Simulation summary

HSE06+D3 gives CIF₃ in Cmc2₁, orthorhombic (-1.5% equibiaxial strain in (010)) a calculated band gap Eg of 4.6 eV.

TM gives HfV₂NiSi₂ in R-3m, rhombohedral an electronic DOS in a window of about ±0.2 eV centered on the Fermi energy of 0.968 states/eV per atom.

MS1 gives Fe₂Si in P-3m1, trigonal (remark: doubtful) an electronic DOS in a window of about ±0.2 eV centered on the Fermi energy of 0.254 states/eV per atom, a spin polarization near EF of 96.95 % and a maximum spin magnetic moment on a single atom of 2.668 μ_B.

Measurements on SnO (P4/nmm) find a volume of 17.46 Å³/atom (diffraction). rev-vdW-DF2 predicts that SnO in Pca2₁, orthorhombic has an atomic volume of 19 Å^3/atom.

TASK gives Pd4CuAgSn2 in P4/nmm (remark: doubtful) an optical reflectivity at a wavelength of 589 nm of 63.81 % and an Im(ñ) at 589 nm of 2.708.

r²SCAN gives TiRuRhAl in F-43m, cubic (+2.4% equibiaxial strain in (110)) a mass per unit volume of 8.105 g cm⁻³, an average nearest-neighbor distance of 2.610 angstrom, a minimum first-shell distance around Ti of 2.609 angstrom, a d_max from Ti to its first coordination shell of 2.687 angstrom and a strain perpendicular to the (110) plane of -1.666 %.

rev-vdW-DF2 gives Y₂SSe₂ in R3m, rhombohedral an incompressibility of 32 GPa.

r²SCAN gives Ba₂RuHgN in P4/mmm, tetragonal a mass per unit volume of 7.594 g cm⁻³, an average nearest-neighbor distance of 2.622 angstrom, a lattice parameter a of 5.814 angstrom, a unit-cell parameter c of 3.820 angstrom and an average distance from the Hg site to its 22 nearest neighbors of 4.008 angstrom.